Calculated properties

According to HSE06@PBE, the (010) surface of InGaS3 [Cm] (7.6 Å film) has an ionisation energy of 6.99 eV. According to PBE+D3, a neutral Sn vacancy in a sheet of SnO (36-atom cell, O-rich) has a defect formation enthalpy ΔHf of 1.21 eV. At the SCAN level, a sheet of CdZnCl2Br2 [Cm] (1 layer) shows an effective mass of electrons of 0.41 m₀. At the GGA-PBE level, the (11-20) surface of Na4TlCl4Br [R-3m] (4.1 Å film) shows an ionisation energy of 6.32 eV. At the GGA-PBE level, HgMgZn4S4Se2 [Cm] shows a directional harmonic mean hole mass ⟨1/mh*⟩⁻¹ of 0.411 m₀ and a mixing enthalpy with respect to Cm HgZn5S4Se2 and Cm HgMg5S4Se2 of 4.895 meV atom⁻¹. According to GGA-PBE, the (100) surface of alpha-cristobalite SiO2 [P41212] (7.6 Å film) has a surface formation energy of 0.51 J/m^2. Experimentally, SiO2 (amorphous) has a mean surface energy of 0.259 J/m² (296 K, surface enthalpy, dried precipitated silica gel, heat of solution calorimetry). According to r²SCAN, Pb2SnSe3 [Immm] has a calculated E_gap of 0.19 eV. As measured, Pb2SnSe3 (alloy, Fm-3m) has a band gap of 0.1 eV (film, doped, 2 K, infrared Landau-level magneto-spectroscopy). According to GGA-PBE, W substituting for Nb (W_Nb) in ordered Ta0.5Nb0.5Al3 [Cmmm] (under -0.75% of biaxial strain in the (010) plane ({001} on the underlying tetragonal axes), 1 in 4) has a density of states within about 0.4 eV of the Fermi energy of 0.181 states/eV per atom. At the r²SCAN level, the (100) surface of ε-Cu3Sn [Pmmn] (4.3 Å film) shows a density of states within about 0.2 eV of the Fermi energy of 0.495 states/eV per atom. According to HSE, the (10-10) surface of wurtzite HgTe [P63mc] (8.0 Å film) has an ionisation energy of 5.28 eV. As measured, HgTe (F-43m) has an ionisation energy of 5.5 eV (photoelectric threshold). According to Stillinger-Weber (force field), Cd3Zn2S3Se2 [R3m] has a GH of 38.58 GPa, an E_VRH of 96.99 GPa, an elastic modulus C11 of 120.8 GPa, an elastic modulus C12 of 39.81 GPa, an elastic modulus C13 of 37.70 GPa and an elastic modulus C33 of 127.3 GPa. According to r²SCAN, Hf2ZrC3 [P2/m] has a density of states within about 0.4 eV of the Fermi energy of 0.124 states/eV per atom. At the GGA-PBE level, the (11-20) surface of trigonal BaSi2 [P-3m1] (10.2 Å film) shows an E_vac − EF of 3.04 eV. At the r2SCAN+rVV10 level, tetragonal BaFe2As2 [I4/mmm] shows a mean atomic volume of 19.2 Å3/atom. As measured, it has a volume of 20.43 Å³/atom (293 K, diffraction). At the r²SCAN level, the (010) surface of AlBN2 [Cm] (5.3 Å film) shows a calculated E_gap of 2.41 eV. According to MACE-MPA-0 (machine-learned potential), a neutral vacancy on the Zn sublattice (V_Zn) (4-fold site) in Zn2Sn3O8 [P63mc] (26-atom cell, from the pure elements) has a defect formation enthalpy ΔHf of 5.15 eV. At the GGA-PBEsol level, the (11-20) surface of PbSiGe2 [R3m] (6.3 Å film) shows a density of states within about 0.2 eV of the Fermi energy of 0.504 states/eV per atom. According to optB88-vdW, the (11-20) surface of PbMgSSe [R3m] (8.0 Å film) has an ionisation energy of 5.29 eV. According to LDA, the (11-20) surface of ordered Mg0.5Cd0.5Te [R3m] (9.3 Å film) has an ionisation energy of 5.80 eV. According to PBE0@PBE, a sheet of GeS [R3m] (2 layers) (remark: doubtful) has an EA of 4.34 eV. As measured, GeS (Pnma) has an electron affinity of 4.11 eV (photoemission ionisation energy minus band gap). According to GGA-PBE, Cd substituting for Ag (Cd_Ag) in Na3AgO [R-3m] (1 in 7) (remark: doubtful: it includes the strain energy of another functional's geometry) has an energy of substitution of 0.03 eV. According to PET-MAD-S 1.6 (machine-learned potential), neutral antisite Pt on the Si sublattice (Pt_Si) (next to 6 Ni, 1 Pt and 6 Si) in PtNi3Si4 [R3] (32-atom cell, from the pure elements) has a defect formation enthalpy ΔHf of -1.43 eV. According to HSEsol, the (0001) surface of ScInO3 [R-3] (19.1 Å film) has an EA of 2.79 eV. At the BLYP level, the (100) surface of PbFCl-type LaOCl (12.4 Å film) shows an ionisation energy of 5.36 eV.